We ran SevenNet-l3i5 (machine-learned potential) on ScIr2Co [P4/mmm, No. 123] (remark: without LO-TO splitting) and found that its highest optical phonon frequency at Γ is 263 cm-1.

When Ni2AgIn2 [P3m1, No. 156] is calculated with HSE06, the ΔEf is -0.08 eV atom⁻¹.

When TiMo2Co [Imm2] (spins up-up-down-down) is calculated with r2SCAN, the computed band gap Eg is 0.00 eV.

We ran r2SCAN on PuAl2 [Fd-3m] (remark: not the ground state; doubtful) and found that its bulk elastic modulus is 78 GPa.

We ran HSE06 on Sc2MnZrO6 [R3, No. 146] and found that its computed band gap Eg is 4.29 eV.

When VAu4 [C2/m] is calculated with v2-sregTM, the computed band gap Eg is 0.00 eV.

We ran r2SCAN on Sr2Zn3Ga4Si [P-4m2] and found that its atomic volume is 20.1 Å³/atom.

We ran r2SCAN+D3(BJ) on CO2 [Pnma, No. 62] and found that its arithmetic mean of the Voigt and Reuss shear moduli is 4.18 GPa, its aggregate Young's modulus Y (VRH) is 10.84 GPa and its νH is 0.297. Experiment gives CO2 (Pa-3) a Poisson's ratio of 0.26 (80 K). Experiment gives CO2 (solid, Pa-3) a Young's modulus of 13.12 GPa (80 K).